Computed values

crystal & space group & case & theory & remark & result & expt. \\
\hline
lead yttrium niobium oxide Pb2YNbO6 & C2/m & (001)-plane biaxial strain: +1.6% & r²SCAN & - & calculated VBM–CBM gap 2.49 eV & - \\
BaSiSe3 & C2/m & - & EV93 & - & calculated lowest direct band-gap energy E_dir 2.731 eV & - \\
tetragonal RuTa & - & - & DFT-LDA & - & density of states within about 0.2 eV of the Fermi energy 0.993 states/eV per atom; Fermi velocity averaged over the Fermi surface 5.038 10⁵ m/s & - \\
ScPtAuCu & Pmmm & on the lattice of ScPtNiCu & WC & - & density of states within about 0.2 eV of the Fermi energy 0.625 states/eV per atom; Fermi velocity averaged over the Fermi surface 3.543 10⁵ m/s & - \\
calcium lanthanum ruthenium germanide CaLaRu4Ge4 & P4/mmm & - & PET-OMat-S (machine-learned potential) & - & bulk modulus B_0 107 GPa & - \\
ZrSn4S4Se6 & P3m1 & - & HSE06+D3(BJ) & - & photon energy at which the absorption coefficient reaches 10 μm⁻¹ 2.342 eV; reflectance R at λ = 589 nm 30.90 %; n at 589 nm 3.487; imaginary part of the refractive index at 589 nm 0.225; n at 193 nm 2.571; imaginary part of the refractive index at 193 nm 2.372 & - \\
cadmium tin oxide CdSn5O6 & - & sheet, -1.6% in-plane biaxial strain & SevenNet-0 (machine-learned potential) & - & energy difference ΔE with respect to the unstrained lattice 3.689 meV per atom; average in-plane stress (tensile positive) -0.968 N/m & - \\
Ta4Mo3Ir intermetallic & Pmmm & (001)-plane biaxial strain: +2.4% & OFR2 & - & volume 16.7 Å³ per atom & - \\
AuPbBi intermetallic & F-43m & - & WC & doubtful: the k-mesh, or the interpolation on it, may be too coarse & Fermi velocity averaged over the Fermi surface 7.992 10⁵ m/s & - \\
LaZn5 intermetallic & F-43m & - & optB86b-vdW & - & density of states within about 0.2 eV of the Fermi energy 0.438 states/eV per atom & - \\
NpSn3 intermetallic & Pm-3m & - & GGA-PBEsol & - & volume 23.8 Å³ per atom & volume 24.77 Å³/atom (diffraction) \\
WCoNi2 intermetallic & I4/mmm & - & GGA-PBEsol & - & lowest Γ-point phonon frequency excluding acoustic modes (imaginary reported as negative) 167.6 cm-1 & - \\